Calculated properties

| Crystal | Space group | Case | Theory | Remark | Volume [Å³ per atom] | observed |
|---|---|---|---|---|---|---|
| AuAlS2 | P42/m | - | hybrid DFT (HSE06) | - | 29.5 | - |
| intermetallic Ta₄V | I4/m | - | DFT (r2SCAN) | - | 17.2 | - |
| intermetallic MgAg₅ | P6̄2m | - | DFT (r2SCAN) | - | 17.4 | - |
| NiPt | Pmma | - | DFT (PBEsol) | - | 12.8 | - |
| C6Br8O4 | P-1 | at 3 GPa | DFT (LDA) | - | 16.3 | - |
| intermetallic NbCoAl | P6̄2m | - | SevenNet-l3i5 (machine-learned potential) | doubtful: it relaxed to a cell whose proportions differ from the given one's by over 8% | 14.4 | - |
| NbNi5 | F-43m | at 1.5 GPa | DFT (PBEsol) | - | 11.4 | - |
| Pb₇S₅Se₂ | C2/m | - | DFT (PBEsol) | - | 26.5 | - |
| K₂ScRuO₆ (potassium scandium ruthenium oxide) | Fm3̄m | - | MACE-MPA-0 (machine-learned potential) | - | 13.1 | - |
| Zn2SnSiO6 | R3 | - | HISS | - | 9.6 | - |
| Cu₃FeSe₂S₂ | Cmm2 | - | PET-OMat-S (machine-learned potential) | - | 20.6 | - |
| ordered Ga₀.₇₅Al₀.₂₅P₀.₂₅As₀.₇₅ | P3m1 | biaxial ε_∥ = +1%, (101̄0) plane | GFN1-xTB (tight binding) | - | 23.3 | - |
| Cd6S2SeTe3 | P3m1 | - | SOGGA11 | - | 33.7 | - |
| Ag₂HgSnSTe₃ | Cm | biaxial ε_∥ = +1.6%, (010) plane | DFT (PBEsol) | - | 30.9 | - |
| intermetallic NbPt₂ | Immm | - | SOGGA | - | 15.4 | volume = 15.60 Å³/atom (diffraction) |
| TaW4Cr4 | I4/mmm | - | HSEsol | - | 13.8 | - |